First-principles data

PBE gives tetragonal Ti₄Co₅Ni (space group P4/mmm, No. 123) (remark: doubtful) an electronic density of states near the Fermi level (within about 0.2 eV) of 1.085 states/eV per atom and a largest local spin magnetic moment μ_spin of 0.982 μB. PBE+D3(BJ) gives hexagonal tungsten disulphide (space group P6₃/mmc, No. 194) (-1% [112̄0] uniaxial strain) (remark: without LO-TO splitting) a highest optical phonon frequency at Γ of 440 1/cm. In experiments on unstrained WS2 (P63/mmc), the highest zone-centre phonon is 438.3 cm⁻¹ (powder, 300 K, infrared reflectance). GW (G₀W₀@PBE) predicts that Ru4Ge3Si (space group R3) (-1.5% biaxial strain in the (0001) plane) (remark: doubtful: the step to a band edge, which was taken from another method's bands, may not hold here) has a computed electronic band gap of 0.23 eV. PBEsol predicts that orthorhombic GeTiO₄ (space group Cmmm, No. 65) has a formation energy of -2.42 eV per atom.